Calculated properties

EAM (force field) run on TiTa (space group Cmmm), -1% biaxial strain in the (010) plane finished: V/N = 17.6 Å^3/atom
DFT-PBEsol run on Nb2WHfO8 (space group C2/m) finished: DOS within ~0.4 eV of E_F = 0.524 states/eV per atom
MACE-MPA-0 (machine-learned potential) run on LuNi5 (space group P6/mmm), +1.2% biaxial strain in the (11-20) plane finished: strain energy = 3.393 meV/atom, half-trace of the in-plane stress tensor (compression negative) = 3.351 GPa
Tersoff (force field) run on 4H-SiC (space group P6_3mc), -0.8% uniaxial strain along [0001] finished: V/N = 10.3 Å^3/atom [expt.: unstrained SiC (R3m): volume = 10.36 Å³/atom (diffraction)]
optB86b-vdW run on BaMnSb2 (space group I4/mmm), -0.75% uniaxial strain along [001] finished: magnetic moment per atom = 0.00 μB per atom
DFT (LDA) run on Fe (space group I-43m) finished: DOS within ~0.4 eV of E_F = 1.556 states/eV per atom, spin polarization near the Fermi level = 3.57 %, largest on-site spin moment = 1.912 μB [expt.: Fe (γ, Fm-3m): ordered moment = 0.7 μB (for Fe, neutron diffraction)]
DFT-PBEsol run on Cu3Se2Te (space group P3m1), -1% biaxial strain in the (0001) plane finished: V/N = 20.1 Å^3/atom
DFT-r2SCAN run on ZrWVC3 (space group P3m1) (remark: doubtful: it includes the strain energy of another functional's geometry) finished: enthalpy of formation = -0.46 eV per atom
PET-OMat-S (machine-learned potential) run on bcc Li, started as I-43d finished: G_VRH = 3.77 GPa, E_Hill = 10.32 GPa, elastic modulus C11 = 13.96 GPa, elastic modulus C12 = 12.72 GPa, elastic modulus C44 = 9.79 GPa, energy relative to bcc = 0.00 meV/atom [expt.: shear modulus = 4.22 GPa, Young's modulus = 11.47 GPa, C11 = 13.5 GPa (bcc, 298 K), C12 = 11.3 GPa (bcc, single crystal, 298 K, adiabatic), C44 = 8.8 GPa (300 K)]
Stillinger-Weber (force field) run on Hg10SSe8Te (space group Cm) finished: G_VRH = 18.51 GPa, E_Hill = 49.62 GPa, Poisson's ratio ν_H in the Hill approximation = 0.340, v_L (polycrystal) = 3.053 km s⁻¹, transverse elastic wave velocity in the polycrystal = 1.503 km s⁻¹, Θ_D (elastic) = 164.8 K
DFT-r2SCAN run on Cu2InAlSe4 (space group P-3m1) finished: enthalpy of formation = -0.47 eV per atom
HSE06@PBE run on InGa4AlAs6 (space group P3m1), -1.5% uniaxial strain along [0001], other dimensions held finished: calculated min. direct gap = 1.015 eV
SCAN run on ordered Sc0.5Al0.5N (space group R-3m), R-3m order with 25% unlike pairs finished: calculated energy band gap = 0.87 eV
SevenNet-l3i5 (machine-learned potential) run on Li2AuSn (space group F-43m), +1.2% biaxial strain in the (111) plane finished: V/N = 17.8 Å^3/atom [expt.: unstrained Li2AuSn (F-43m): volume = 16.68 Å³/atom (diffraction)]
PET-OMat-S (machine-learned potential) run on Ta3TiP4 (space group Pm-3m) (remark: without LO-TO splitting) finished: highest-frequency Γ mode without LO–TO splitting = 342 1/cm
HSE06@PBE run on beta-GaN, -2.4% biaxial strain in the (001) plane finished: calculated min. direct gap = 3.123 eV [expt.: unstrained GaN (zincblende, F-43m): band gap = 3.3 eV (extrapolated to 0 K)]
PET-OMat-S (machine-learned potential) run on Sn3SSeTe (space group P3m1) finished: V/N = 28.6 Å^3/atom
DFT-PBE run on FeCoNi2 (space group Fm-3m) finished: enthalpy of formation = 0.11 eV per atom
EAM (force field) run on Co5Pd (space group P-3m1), -0.8% uniaxial strain along [1-100] finished: V/N = 11.9 Å^3/atom
LAK run on GeBi2Sb2Te7 (space group P3m1), -2.4% biaxial strain in the (0001) plane (remark: doubtful: the gap is so narrow that the bands may be inverted) finished: m_e* = 0.15 mₑ
DFT-PBEsol run on Mo3ReS4Te4 (space group Pm), at 2 GPa finished: calculated energy band gap = 0.00 eV
DFT-PBEsol run on NbMoSe3S, sheet finished: nearest-neighbor distance averaged over all atoms = 2.468 Å, separation of the outermost nuclei along the surface normal = 3.378 Å, a = 3.328 Å, lattice parameter b = 5.755 Å, mean distance d_avg of the 6 nearest atoms from the Nb site = 2.529 Å
DFT-PBE run on InAlAsN (space group Pmm2), +1.5% biaxial strain in the (001) plane (remark: doubtful: the k-mesh, or the interpolation on it, may be too coarse) finished: DOS within ~0.2 eV of E_F = 0.269 states/eV per atom
DFT-PBEsol run on CrPbO4 (space group Cmmm), -1% biaxial strain in the (001) plane finished: DOS within ~0.2 eV of E_F = 0.449 states/eV per atom, spin polarization near the Fermi level = 97.48 %, largest on-site spin moment = 1.984 μB, strain energy = 2.269 meV/atom, half-trace of the in-plane stress tensor (compression negative) = -2.566 GPa